{"formula": "Ti4ZrSe10", "sg": "P-3m1, trigonal", "case": "neutral Ti vacancy defect (site 2 of 2), 45 atoms per supercell", "xc": "r2SCAN", "near-Fermi-level density of states (DOS, window half-width ≈ 0.4 eV) [states/eV per atom]": 0.356}
{"formula": "c-boron phosphide", "measured": "refractive index 3.34 (at 458 nm, 298 K, Brewster angle)", "xc": "LAK", "strong-absorption onset (α = 10 μm⁻¹) [eV]": 3.841, "reflectivity R(λ = 589 nm) [%]": 25.02, "refractive index at 589 nm": 3.002, "Im(ñ) at 589 nm": 0.000, "refractive index at 193 nm": 5.619, "Im(ñ) at 193 nm": 2.849}
{"formula": "NiFeZr4", "sg": "I422, tetragonal", "case": "Cu dopant on a Ni site, 1 out of 4", "xc": "HSE06", "near-Fermi-level density of states (DOS, window half-width ≈ 0.4 eV) [states/eV per atom]": 0.729}
{"formula": "Cu6Pt", "sg": "I4/mmm, tetragonal", "xc": "MEAM (force field)", "remark": "doubtful: it relaxed to a cell whose proportions differ from the given one's by over 8%", "Voigt–Reuss–Hill shear modulus [GPa]": 51.83, "Young's modulus (Voigt–Reuss–Hill average) [GPa]": 139.9, "second-order elastic constant C11 [GPa]": 240.9, "second-order elastic constant C12 [GPa]": 113.1, "second-order elastic constant C13 [GPa]": 132.7, "second-order elastic constant C33 [GPa]": 169.8}
{"formula": "Ta4Pb3CdO14", "sg": "R-3m, rhombohedral", "xc": "r2SCAN", "cell volume per atom [Å^3/atom]": 13.7}
{"formula": "MnSrBaO4", "sg": "I4mm, tetragonal", "xc": "AM05", "largest local spin magnetic moment μ_spin [Bohr magnetons]": 2.546}
{"formula": "GaIn5N4As2", "sg": "Cm, monoclinic", "case": "neutral In vacancy defect (site 2 of 5), 24 atoms per supercell", "xc": "HSE06", "near-Fermi-level density of states (DOS, window half-width ≈ 0.4 eV) [states/eV per atom]": 0.143}
{"formula": "Zr8Au", "sg": "I4/mmm", "case": "(100) surface, 9.6 Å film", "xc": "EAM (force field)", "surface energy σ [J/m²]": 1.48}
{"formula": "Ga3In3SeTe5", "sg": "Cm, monoclinic", "xc": "HSE06+D3", "theoretical Eg (direct) [eV]": 1.477}
{"formula": "Ni7Fe5(100) surface", "sg": "C2/m, monoclinic", "case": "15.8 Å thick layer", "xc": "HSE06", "theoretical band gap [eV]": 0.00}
{"formula": "Cd3Mg3S5Se", "sg": "Pm, monoclinic", "case": "neutral Mg vacancy defect (site 1 of 3), 24-atom cell, μi = μi(pure element)", "xc": "PBEsol+D3(BJ)", "remark": "doubtful: it includes the strain energy of another functional's geometry", "energy of formation [eV]": 5.75}
{"formula": "Heusler Co2FeSi", "xc": "PET-OMat-S (machine-learned potential)", "cell volume per atom [Å^3/atom]": 11.1}
{"formula": "ZrTiAg", "case": "(100) film, about 9 Å thick, with Cu for the outermost Ag", "xc": "LDA", "magnetization M [Bohr magnetons per atom]": 0.12}
{"formula": "ScLa3O6", "sg": "Cmc21, orthorhombic", "case": "P dopant on an O site (site 1 of 4), 1 out of 24", "xc": "r2SCAN", "substitution energy [eV]": 6.93}
{"formula": "Al2C(11-20) surface", "sg": "P-3m1, trigonal", "case": "7.7 Å thick layer", "xc": "LDA", "remark": "doubtful: it includes the strain energy of another functional's geometry", "surface energy σ [J/m²]": 2.10}
{"formula": "Th2S2SeH2", "sg": "R-3m, rhombohedral", "xc": "rVV10", "electron effective mass m* [m_e]": 0.82}
{"formula": "Ru3CoNi2Si4", "sg": "P2/m, monoclinic", "xc": "r2SCAN", "heat of formation [eV per atom]": -0.34}
{"formula": "GaAlHgSe2", "sg": "C2/m, monoclinic", "xc": "PET-MAD-S 1.6 (machine-learned potential)", "bulk modulus [GPa]": 18}
{"formula": "LaKGeS4", "sg": "P21, monoclinic", "case": "neutral native S interstitial, 28-atom cell, μi = μi(pure element)", "xc": "HSE06", "remark": "doubtful: it includes the strain energy of another functional's geometry", "energy of formation [eV]": 0.72}
{"formula": "H-type lanthanum disilicate", "sg": "P-1, triclinic", "case": "Y dopant on a La site (site 1 of 4), 1 out of 8", "xc": "HSE06", "lattice constant a [Å]": 6.798, "lattice parameter b [Å]": 6.887, "c [Å]": 12.50, "average bond length at the dopant site (9 nearest neighbors) [Å]": 2.616, "ΔV/V (per-atom volumes) [%]": -0.701}
{"formula": "PdTa4", "sg": "Fmmm, orthorhombic", "xc": "EAM (force field)", "remark": "doubtful: it relaxed to a cell whose proportions differ from the given one's by over 8%", "Voigt–Reuss–Hill shear modulus [GPa]": 55.37, "Young's modulus (Voigt–Reuss–Hill average) [GPa]": 150.6, "isotropic Poisson ratio (VRH)": 0.360, "aggregate compressional wave velocity VP [km/s]": 4.031, "polycrystalline shear wave velocity [km/s]": 1.886, "elastic Debye temperature θD [K]": 242.5}
{"formula": "InGa6AsSb6", "sg": "P1", "case": "neutral Ga vacancy (site 3 of 6), 42-atom cell", "xc": "HSE06", "theoretical electronic gap between occupied and empty levels [eV]": 0.000}
{"formula": "sodium permanganate", "sg": "P21/c, monoclinic", "case": "neutral Mn vacancy defect, 24 atoms per supercell", "xc": "HSE06", "theoretical largest energy gap near the Fermi level [eV]": 1.306, "theoretical electronic gap between occupied and empty levels [eV]": 0.443, "total magnetic moment per cell [Bohr magnetons]": 5, "largest local spin magnetic moment μ_spin [Bohr magnetons]": 0.770}
{"formula": "WRuNi2", "sg": "P4/mmm", "case": "neutral H interstitial, 32-atom cell", "xc": "HSE06", "near-Fermi-level density of states (DOS, window half-width ≈ 0.4 eV) [states/eV per atom]": 0.517}
{"formula": "Nb8Ru3IrCo12", "sg": "R-3m", "xc": "r2SCAN", "theoretical band gap [eV]": 0.00}
{"formula": "Bi2Pb2S5", "sg": "P-3m1, trigonal", "case": "sheet, layer number N = 1", "xc": "r2SCAN+rVV10", "cleavage energy Ecl [J/m²]": 0.28}
{"formula": "Sn2Al3CoZr3", "sg": "P31m, trigonal", "case": "neutral Co-on-Sn antisite defect, 27 atoms per supercell", "xc": "r2SCAN+rVV10", "near-Fermi-level density of states (DOS, window half-width ≈ 0.4 eV) [states/eV per atom]": 0.471, "degree of spin polarisation around EF [%]": 14.89, "total magnetic moment per cell [Bohr magnetons]": 4.639, "largest local spin magnetic moment μ_spin [Bohr magnetons]": 1.200}
{"formula": "magnesium heptaboride", "sg": "C2/m, monoclinic", "case": "Sr dopant on a Mg site (2-fold site), 1 out of 8", "xc": "PET-OMat-S+D3(BJ) (machine-learned potential)", "substitution energy [eV]": -0.86}
{"formula": "Ni4Co5Mn", "sg": "Pmmm, orthorhombic", "xc": "PBEsol", "remark": "doubtful", "magnetization M [Bohr magnetons per atom]": 0.80}
{"formula": "Au5Ni", "sg": "C2/m, monoclinic", "xc": "HSE06", "theoretical band gap [eV]": 0.00}
{"formula": "magnesium peroxide", "sg": "Pa-3, cubic", "measured": "MgO2 (Pa-3): optical gap 4.41 eV (nanostructure, UV-Vis absorption)", "xc": "WC", "theoretical largest energy gap near the Fermi level [eV]": 3.831, "theoretical electronic gap between occupied and empty levels [eV]": 3.831}
{"formula": "MoW2ZrS8", "sg": "Cm, monoclinic", "xc": "LDA", "near-Fermi-level density of states (DOS, window half-width ≈ 0.4 eV) [states/eV per atom]": 0.302}